DFT results

NbWSe2S2 (space group No. 187), 2 + 2 superlattice | PBE+D3(BJ) | mean atomic volume 19.1 Å3/atom
Hg2SeTe (space group No. 156) | Stillinger-Weber (force field) | mean atomic volume 30.8 Å3/atom
MgCdO2 (space group No. 8) | GGA-PBE | mean atomic volume 14.4 Å3/atom
NiPd (space group No. 164), 4 + 4 superlattice | GGA-PBE | mean atomic volume 13.3 Å3/atom
SnMgSiGeN4 (space group No. 6), 2 + 2 superlattice | PET-OMAD-S (machine-learned potential) | mean atomic volume 12.6 Å3/atom
Ni2MnFe (space group No. 187), 1 + 1 superlattice | SevenNet-l3i5 (machine-learned potential) | mean atomic volume 10.8 Å3/atom
FeCoNi (space group No. 156) | GGA-PBEsol | mean atomic volume 10.6 Å3/atom
KNaLi2Te2 (space group No. 49), 2 + 2 superlattice | MACE-MPA-0+D3(BJ) (machine-learned potential) | mean atomic volume 25.7 Å3/atom
In6P5As (space group No. 8) | MACE-MPA-0+D3(BJ) (machine-learned potential) | mean atomic volume 26.3 Å3/atom
PdRuCo8 (space group No. 13), 2 + 2 superlattice | GGA-PBEsol | mean atomic volume 11.2 Å3/atom
Hf2Ti2CN (space group No. 3), 2 + 2 superlattice | GGA-PBEsol | mean atomic volume 14.3 Å3/atom
SnGeTe2 (space group No. 160), 2 + 2 superlattice | GGA-PBEsol | mean atomic volume 28.6 Å3/atom
InAlO3 (space group No. 161) | GGA-PBE | mean atomic volume 10.5 Å3/atom
Sc2TaNbAuAg (space group No. 8), 2 + 2 superlattice | GGA-PBE | mean atomic volume 19.3 Å3/atom
SnPbSeS (space group No. 123) | GGA-PBEsol | mean atomic volume 26.0 Å3/atom
LaLu2AlO6 (space group No. 146) | SevenNet-0 (machine-learned potential) | mean atomic volume 13.3 Å3/atom
Al3Ga3As2Sb4 (space group No. 6), 1 + 1 superlattice | GGA-PBE | mean atomic volume 28.0 Å3/atom
Ga4P3As (space group No. 38) | PET-OMat-S (machine-learned potential) | mean atomic volume 21.6 Å3/atom
face-centered cubic gold | GGA-PBEsol | mean atomic volume 17.0 Å3/atom; vs lab value: volume 16.96 Å³/atom (diffraction)
LaPd2Ge2 (space group No. 139) | PET-OMat-S (machine-learned potential) | mean atomic volume 19.9 Å3/atom
Mg4SiGe (space group No. 129), 2 + 2 superlattice | GGA-PBEsol | mean atomic volume 21.3 Å3/atom
Hg2Zn2Se2TeS (space group No. 156), 2 + 2 superlattice | r²SCAN | mean atomic volume 26.5 Å3/atom
Mg2LiAu (space group Fm-3m), 1 + 1 superlattice | MS2 | mean atomic volume 17.4 Å3/atom
Mn2Cu2Cd2AlIn (space group P4mm), 2 + 2 superlattice | SevenNet-l3i5 (machine-learned potential) | mean atomic volume 16.0 Å3/atom